## W2Mo3 (space group C2/m)
PBE results
D(E) averaged from about 0.4 eV below to about 0.4 eV above EF: 0.574 states/eV per atom

## orthorhombic ordered Ta₀.₅Nb₀.₅P(010) slab (space group Imm2), film thickness 10.0 Å
PET-MAD-S 1.6 (machine-learned potential) results
γ_surf: 2.8 J m⁻²

## GaSb, (100) film, about 11 Å thick
LDA results
D(E) averaged from about 0.2 eV below to about 0.2 eV above EF: 0.363 states/eV per atom

## orthorhombic IrGe(001) slab (space group Pnma), film thickness 6.3 Å
rev-vdW-DF2 results
γ_surf: 1.6 J m⁻²

## tetragonal Ba₃TiO₅ (space group I4/mcm), neutral point defect V_Ti, 36 atoms/cell
AM05 results
net spin magnetisation per cell: 4 μ_B
largest atomic spin magnetic moment: 0.534 μ_B

## MgZn3S4 (space group Pm), Cl substituting for S (site 1 of 4), 1 in 16
PBEsol results
a: 6.295 Å
lattice constant b: 3.871 Å
lattice constant c: 6.733 Å
average distance from the dopant site to its 4 nearest neighbors: 2.572 Å
relative variation of the volume per atom: 2.329 %

## trigonal GaAl₂N₃ (space group P3m1), point defect Sn_Ga, on 1 of 4 sublattice sites
RPBE results
remark: doubtful: it includes the strain energy of another functional's geometry
substitution energy: 3.7 eV

## tetragonal BaSrZr₂O₆ (space group I4mm)
MACE-MPA-0+D3(BJ) (machine-learned potential) results
V/N: 15 Å³/atom

## monoclinic YSc₂In₂N₅ (space group Cm), point defect Se_N (next to 3 In and 3 Sc), on 1 of 15 sublattice sites
PBE results
a: 11.10 Å
lattice constant b: 3.356 Å
lattice constant c: 8.222 Å
average distance from the dopant site to its 6 nearest neighbors: 2.600 Å
relative variation of the volume per atom: 4.913 %

## rhombohedral ordered SnSe₀.₅Te₀.₅(11-20) slab (space group R-3m), film thickness 4.3 Å
PBEsol results
nearest-neighbor distance averaged over all atoms: 2.794 Å
extent of the slab's atomic coordinates along the surface normal: 2.101 Å
minimum nearest-neighbour distance: 2.742 Å

## LaI3 (space group R-3), sheet, 1 layer
HSE06@PBE results
calculated lowest direct band-gap energy E_dir: 5.163 eV

## Ba2ZrTiO6 (space group Cm), neutral Li interstitial, 30-atom cell
r²SCAN+rVV10 results
calculated largest energy gap near the Fermi level: 3.163 eV
calculated electronic gap between occupied and empty levels: 0.000 eV
expt.: undoped Ba2ZrTiO6 (alloy, Pm-3m): band gap 3.3 eV (diffuse reflectance)

## SnSSe (space group Pm)
PBE+D3(BJ) results
V/N: 24 Å³/atom

## FeN, (110) film, about 9 Å thick
revPBE results
work function: 4.9 eV

## TiAlAs (space group Fdd2), (010) surface, 4.4 Å film
PBE results
work function: 3.9 eV

## rhombohedral ZnNi₃O₄ (space group R-3m)
WC results
largest atomic spin magnetic moment: 1.331 μ_B

## monoclinic HfSSe (space group Cm), atomically thin sheet, 1-layer
r²SCAN+D3(BJ) results
EA: 4.9 eV

## NiGe, (001) film, about 9 Å thick, with Al for the outermost Ge
PBE results
remark: doubtful
D(E) averaged from about 0.2 eV below to about 0.2 eV above EF: 0.409 states/eV per atom

## CoPt, (110)-cut slab, approximately 11 Å thick, with Al on the outermost Pt sites
WC results
remark: doubtful
spin polarization ratio near the Fermi energy: -68.67 %

## cubic Pd (palladium) (space group Fm-3m), (001)-oriented surface, film thickness 7.8 Å
r²SCAN+SOC results
work function: 5.1 eV
expt.: Pd (Fm-3m): work function 5 eV (polycrystal, outgassed and annealed at high temperature in high vacuum)

## hexagonal ordered FeSn₀.₅Si₀.₅ (space group P-6m2)
PBE results
net magnetic moment μ: 0.6 μ_B/atom

## wurtzite aluminum nitride (space group P6₃mc), neutral point defect V_N, 36 atoms/cell
LDA results
remark: doubtful: the moment doesn't fit the electron count, so bands are partly filled on this k-mesh
net spin magnetisation per cell: 0.556 μ_B
largest atomic spin magnetic moment: 0.077 μ_B

## tetragonal VTaC₂ (space group P4/mmm)
PBEsol results
remark: without LO-TO splitting
highest Γ-point phonon frequency: 703 cm⁻¹

## beta-gallium oxide
PET-OMat-S (machine-learned potential) results
V/N: 11 Å³/atom
expt.: volume 10.44 Å³/atom (273 K, diffraction)

## MnP-type palladium monogermanide(010) slab (space group Pnma), film thickness 7.1 Å
PBE results
work function: 4.4 eV

## orthorhombic TiO₂ (titanium dioxide) (space group Pnma), (010)-oriented surface, film thickness 7.5 Å
PBEsol results
E_vac − E_VBM: 7.7 eV
expt.: TiO2 (anatase, I41/amd): ionisation energy 7.3 eV (valence band maximum relative to vacuum)

## hcp copper(0001) slab, film thickness 16.5 Å
WC results
remark: doubtful: it includes the strain energy of another functional's geometry
γ_surf: 1.6 J m⁻²
expt.: Cu (Fm-3m): mean surface energy 1.73 J/m² (at high temperature, zero creep)

## trigonal GaAl₅N₆(10-10) slab (space group P31m), film thickness 14.1 Å
HSE06@PBE results
EA: 2.5 eV

## orthorhombic CrAs (chromium arsenide) (space group Pnma), (010)-oriented surface, film thickness 7.2 Å
r²SCAN results
work function: 5.0 eV

## monoclinic InGa₂Al₂P₂As₃ (space group Pm)
WC results
remark: doubtful: it includes the strain energy of another functional's geometry
mixing energy relative to Ga₃Al₂P₂As₃ and In₃Al₂P₂As₃ in the Cm structure: -0.404 meV per atom

## ZrRuN2 (space group R-3m)
PBEsol results
calculated lowest direct band-gap energy E_dir: 0.617 eV

## face-centered cubic silver, neutral point defect Agᵢ, 27 atoms/cell
PBEsol results
largest atomic shift in the host crystal: 0.396 Å